monoclinic CaMgO<sub>4</sub> [P2<sub>1</sub>/c] by r2SCAN+D4 → cell volume per atom 11.0 Å^3/atom
NbSi7C8 [R3m] by DFT-PBE → cell volume per atom 11.0 Å^3/atom
fcc Rh by DFT (r2SCAN) → cell volume per atom 13.8 Å^3/atom [experimental value: volume = 13.75 Å³/atom (diffraction)]
rhombohedral PbSnTe<sub>3</sub> [R3m] by rev-vdW-DF2 → cell volume per atom 32.8 Å^3/atom
trigonal AlGaInP<sub>3</sub> [P3m1], P3m1 (form 1) before relaxation by GFN1-xTB (tight binding) → cell volume per atom 23.1 Å^3/atom
tetragonal O<sub>6</sub>Pb<sub>2</sub>TiZr [I4/m], +3% (001) biaxial strain by DFT-PBEsol → cell volume per atom 13.5 Å^3/atom
Li4Tl2CSe [R-3m] by AM05 → cell volume per atom 19.0 Å^3/atom
fcc Ti by GFN1-xTB (tight binding) → cell volume per atom 18.3 Å^3/atom [experimental value: Ti (P63/mmc): volume = 17.64 Å³/atom (diffraction)]
monoclinic HfLi<sub>2</sub>MoO<sub>6</sub> [C2] by DFT-PBE → cell volume per atom 12.6 Å^3/atom
orthorhombic Hg<sub>4</sub>S<sub>2</sub>Se<sub>3</sub>Zn [Imm2] by DFT-PBEsol → cell volume per atom 26.1 Å^3/atom
monoclinic Mo<sub>3</sub>Te<sub>8</sub>W [Pm], at p = 2 GPa by PBE+D3(BJ) → cell volume per atom 23.3 Å^3/atom
cubic AgAlCu<sub>2</sub> [F-43m] by DFT-PBE → cell volume per atom 14.2 Å^3/atom